First-principles data

At the r2SCAN level, Ti4InN2S in P-6m2 (-1.2% biaxial strain in the (11-20) plane) shows a density of states within about 0.2 eV of the Fermi energy of 0.521 states/eV per atom, a strain energy of 4.175 meV atom⁻¹ and a direction-averaged in-plane stress σip (positive for tension) of -4.277 GPa.
In experiments on unstrained Pd2Si (P-62m), the band gap is 0 eV (a metal, no gap). According to HISS, Pd2Si in P-62m (+2% biaxial strain in the (10-10) plane, other dimensions held) has a calculated band gap of 0.00 eV.
At the PBEsol level, monoclinic Na2VS2F in C2/m, No. 12 (at 4 gigapascals) shows a maximum first-shell F–neighbour separation r_max of 2.296 Å and a volume strain εV of -6.986 %.
According to N12, tetragonal FeGa3 in P42/mnm, No. 136 has a calculated band gap of 0.42 eV.
As measured, unstrained CdO (Fm-3m) has a band gap of 0.84 eV (100 K, thermoreflectance). According to AM05, wurtzite CdO in P63mc (+1% uniaxial strain along [11-20]) has a calculated band gap of 0.00 eV.
At the MVS level, NbAl3 in Pmm2 shows a density of states within about 0.2 eV of the Fermi energy of 0.292 states/eV per atom and an average Fermi velocity of 3.953 10⁵ m/s.
At the HSE06 level, monoclinic RbCr5S8 in C2/m, No. 12 ((001) biaxial strain, ε∥ = +1.5%, ε⊥ = 0) shows a net spin moment of 1.07 Bohr magnetons per atom.
According to PET-OMat-S (machine-learned potential), orthorhombic VRuCoSi3 in Pmm2, No. 25 has a V/N of 14.3 Å³ per atom.
At the RPA@r2SCAN level, rhombohedral Nb2NiAl3 in R-3m, No. 166 shows a formation energy from the elements of -0.52 eV atom⁻¹.
According to PBEsol, monoclinic HfNb2CrC4 in C2/m, No. 12 has a lowest Γ-point phonon frequency excluding acoustic modes (imaginary reported as negative) of 114.5 1/cm.
According to HSE06, hexagonal W3Te4 in P63/m, No. 176 (remark: without LO-TO splitting) has an ω_max(Γ) of 211 1/cm.
At the PET-OMat-S (machine-learned potential) level, tetragonal RuCu3Ni5 in I-4m2, No. 119 shows an elastic modulus C11 of 95.50 GPa, an elastic modulus C12 of 219.0 GPa, an elastic modulus C13 of 114.2 GPa, an elastic modulus C33 of 148.1 GPa and an elastic modulus C44 of 42.28 GPa.
According to HSE06, MoCo2PtSi5 in Cm (remark: doubtful) has a calculated band gap of 0.40 eV.
At the HSE06 level, tetragonal V3NP in I4/mcm, No. 140 (remark: doubtful: it includes the strain energy of another functional's geometry) shows a formation energy from the elements of -0.93 eV atom⁻¹.
According to PBEsol, orthorhombic Cd3SnSe3Te in Amm2, No. 38 has a formation energy from the elements of -0.40 eV atom⁻¹.
At the RPA@r2SCAN level, trigonal Pt3Ga2 in P-3m1, No. 164 shows a formation energy from the elements of -0.44 eV atom⁻¹.
At the revTPSS level, tetragonal PdNiGe2 in P4mm, No. 99 shows a density of states within about 0.2 eV of the Fermi energy of 0.310 states/eV per atom and an average Fermi velocity of 6.203 10⁵ m/s.
At the PET-OMat-S (machine-learned potential) level, monoclinic La5P4Sb in C2/m, No. 12 (ε_biax = -0.5% in the (001) plane) shows a V/N of 28.9 Å³ per atom.
According to mBEEF, Cr2Hf2C3 in C2/m has a density of states within about 0.2 eV of the Fermi energy of 0.580 states/eV per atom.
According to rVV10, C26H18Se2 in P-1 (remark: doubtful: the cell isn't fully relaxed; without LO-TO splitting) has an ω_max(Γ) of 3127 1/cm.
At the r2SCAN level, orthorhombic In3Ga2P2As3 in Imm2, No. 44 shows a formation energy from the elements of -0.39 eV atom⁻¹.
At the r2SCAN level, orthorhombic Zr2PdSi2 in Immm, No. 71 (uniaxial strain ε = +3% along [010]) shows a density of states within about 0.2 eV of the Fermi energy of 0.563 states/eV per atom, a strain energy of 9.565 meV atom⁻¹ and a uniaxial stress (tension positive) of 5.936 GPa.
According to optB86b-vdW, monoclinic Pt5S5O3 in Cm, No. 8 has a density of states within about 0.4 eV of the Fermi energy of 0.344 states/eV per atom.
According to MACE-MPA-0 (machine-learned potential), tetragonal Sc3CoAg2 in P4/mmm, No. 123 has a bulk modulus of 81 GPa.
According to PET-OMAD-S (machine-learned potential), IrPt in I41/amd has a V/N of 14.5 Å³ per atom.
At the r2SCAN level, rhombohedral Fe3Pd4 in R3, No. 146 (remark: doubtful: the average over energy may be far from the value at the Fermi level itself, and can even change the other way) shows a density of states within about 0.2 eV of the Fermi energy of 0.713 states/eV per atom.
In experiments on FeF3 (Fd-3m), the ordered moment is 3.32 μB (for Fe, by neutron scattering). According to LDA (VWN), cubic FeF3 in Pm-3m, No. 221 (parallel spins) has a density of states within about 0.4 eV of the Fermi energy of 0.455 states/eV per atom, a near-EF spin polarization of -38.82 % and a maximum local spin moment of 3.739 Bohr magnetons.
According to r2SCAN, monoclinic Ca2RhZnO6 in C2/m, No. 12 (at 5 gigapascals) has a maximum first-shell Rh–neighbour separation r_max of 1.916 Å and a volume strain εV of -3.099 %.
At the HSE06 level, tetragonal TaNi2Al5 in I4/mmm, No. 139 (at 6 gigapascals) shows a bulk modulus of 175 GPa.
At the HSE06 level, delta-Al3Ni2 ([1-100]–[0001] shear strain: +0.75%) shows a calculated band gap of 0.00 eV.
At the GFN1-xTB (tight binding) level, tetragonal Rh8Au in I4/mmm, No. 139 (remark: without LO-TO splitting) shows an ω_max(Γ) of 167 1/cm.
At the LAK level, trigonal FrCsNaSb in P-3m1, No. 164 (remark: doubtful: it includes the strain energy of another functional's geometry) shows a formation energy from the elements of -0.46 eV atom⁻¹.